First-principles data

At the BEEF-vdW level, tetragonal platinum(II) sulfide (PtS) [P4_2/mmc] (sheared by +0.75% between the [110] and [001] axes) shows a strain energy of 0.093 meV per atom and a shearing stress of 0.198 GPa.
At the DFT-LDA level, SrMgIn2 [Fm-3m] shows a frequency of the lowest Γ-point optical mode (negative values denote imaginary frequencies) of 78.73 cm^-1.
According to GGA-PBEsol, tetragonal Ti3RhNi2 [P4/mmm] has a heat of formation of -0.49 eV/atom.
At the MACE-MPA-0 (machine-learned potential) level, monoclinic Hf3SnSe8 [P2] shows a heat of formation of -0.93 eV/atom.
At the MACE-MPA-0 (machine-learned potential) level, tetragonal MoNi2Al [P4/mmm] shows a bulk elastic modulus of 208 GPa.
According to GGA-PBEsol, Sr4CuAu [P4/mmm] (remark: without LO-TO splitting) has a highest optical phonon frequency at Γ of 126 cm^-1.
According to r²SCAN, CaZn2Al2 [I4/mmm] has a bulk resistivity at room temperature of 8.6 micro-ohm cm.
According to MACE-MPA-0 (machine-learned potential), hexagonal ZrNbSiC [P6_3mc] has an elastic stiffness c44 of 121.3 GPa, a Poisson's ratio from the Hill-averaged bulk and shear moduli of 0.267, an aggregate compressional wave velocity VP of 6.718 km s⁻¹, a shear sound speed (polycrystalline) of 3.789 km s⁻¹ and a θD from the mean sound velocity of 508.8 K.
Measurements on CeCoGe3 (I4mm) find a volume of 18.34 Å³/atom (diffraction). At the GGA-PBEsol level, tetragonal CeCoGe3 [I4mm] shows an average volume per atom of 17.4 A^3/atom.
According to r²SCAN, PbH2CdO2Cl2 [P3m1] has an effective mass of electrons of 0.35 m₀.
According to PBE0-1/3+SOC, rhombohedral cesium hexafluoroaurate (CsAuF6) [R-3m] (-0.5% biaxial strain parallel to (0001)) has a computed band-gap energy of 6.45 eV.
At the PET-OMat-S (machine-learned potential) level, Ti3HfCu2 [P4/mmm] shows an elastic stiffness c44 of 72.83 GPa, a Poisson's ratio from the Hill-averaged bulk and shear moduli of 0.330, an aggregate compressional wave velocity VP of 4.730 km s⁻¹, a shear sound speed (polycrystalline) of 2.382 km s⁻¹ and a θD from the mean sound velocity of 313.8 K.
At the r2SCAN+rVV10 level, tetragonal BaMg2P2 [I4/mmm] shows an average volume per atom of 23.8 A^3/atom.
According to r2SCAN+rVV10, rhombohedral lead metastannate (PbSnO3) [R-3] has a heat of formation of -1.67 eV/atom.
According to optB88-vdW, orthorhombic Y2Mn2FeCoGe4 [C222] has a D(E) averaged from about 0.2 eV below to about 0.2 eV above EF of 0.566 states/eV per atom, a spin polarization around the Fermi energy of -1.79 % and a maximum site-projected spin moment of 2.729 μB.
According to SCAN, Ba2TiSnSe6 [Fm-3m] (remark: doubtful) has a D(E) averaged from about 0.2 eV below to about 0.2 eV above EF of 0.361 states/eV per atom.
According to GGA-PBEsol, Mg3Ca [Pm-3m] has an average volume per atom of 26.5 A^3/atom.
According to HSE, tetragonal Sr2PtAu [P4/mmm] has a D(E) averaged from about 0.2 eV below to about 0.2 eV above EF of 0.398 states/eV per atom, a mean Fermi velocity ⟨vF⟩ of 6.963 10⁵ m/s, an isotropic shear modulus μ (Hill approximation) of 21.53 GPa, a Hill-averaged Young's modulus of 55.75 GPa, an elastic stiffness c11 of 77.26 GPa and an elastic stiffness c12 of 31.40 GPa.
According to WC, rhombohedral ordered In0.4Al0.6As [R3m] has a computed lowest direct bandgap of 0.573 eV.
According to PET-OMat-S (machine-learned potential), tetragonal NiAu3 [I4/mmm] has a heat of formation of 0.06 eV/atom.
According to GGA-PBEsol, orthorhombic Sc2HfC2 [Immm] (remark: without LO-TO splitting) has a highest optical phonon frequency at Γ of 628 cm^-1.
According to Stillinger-Weber (force field), monoclinic ordered Hg0.5Cd0.5Se0.75Te0.25 [Pm] (-0.75% biaxial strain parallel to (100)) has a strain energy of 0.947 meV per atom and an average in-plane stress (σxx + σyy)/2 (tensile > 0) of -0.692 GPa.
In experiments on Nb3Au (Pm-3n), the volume is 17.73 Å³/atom (diffraction). At the PET-OMAD-S (machine-learned potential) level, Nb3Au [Pm-3n] shows an average volume per atom of 17.3 A^3/atom.
At the HSE level, tetragonal SrNiSi [P4/nmm] (+0.5% biaxial strain parallel to (001)) shows a frequency of the lowest Γ-point optical mode (negative values denote imaginary frequencies) of 74.30 cm^-1.